SnNi₃Pt₄ (space group I4/mmm, #139), (110)-layered antiferromagnetic order by PBEsol -> mean atomic volume 13.9 Å³/atom
CoTa₅Si₂ (space group P-4m2, #115) by PET-OMat-S (machine-learned potential) -> mean atomic volume 15.9 Å³/atom
Tl₂SeCl₄Br₂ (space group I4/mmm, #139), (001) in-plane biaxial strain of +3%, no out-of-plane cell relaxation by r2SCAN -> orientationally averaged effective hole mass (harmonic average) 2.115 mₑ, energy difference ΔE with respect to the unstrained lattice 5.158 meV per atom, mean in-plane stress σ_∥ (positive = tensile) 1.022 GPa
CdI2-type titanium ditelluride, uniaxial ε_[11-20] = +1%, ε_⊥ = 0 by r2SCAN+D3(BJ) -> density of states within about 0.2 eV of the Fermi energy 0.422 states/eV per atom, average electron speed at the Fermi level 3.933 10⁵ m/s, energy difference ΔE with respect to the unstrained lattice 0.657 meV per atom, uniaxial tensile stress (negative in compression) 0.799 GPa
Al₃Cu₂NiZrSc₂ (space group Amm2, #38) by r2SCAN+rVV10 -> ΔH_f -0.56 eV per atom
Heusler NbCo2Al (space group Fm-3m) by PBEsol+SOC -> density of states within about 0.2 eV of the Fermi energy 0.359 states/eV per atom, largest on-site spin moment 1.003 Bohr magnetons, largest single-atom μ_orb (magnitude) 0.036 Bohr magnetons [measured: ordered moment 0.67 μB (for Co)]
RbMgCuTe2 (space group I-4m2), +2% uniaxial strain along [110] by r2SCAN -> average electron effective mass 0.20 mₑ
TlLaTe₂ (space group R-3m, #166) by PBEsol -> ΔH_f -1.08 eV per atom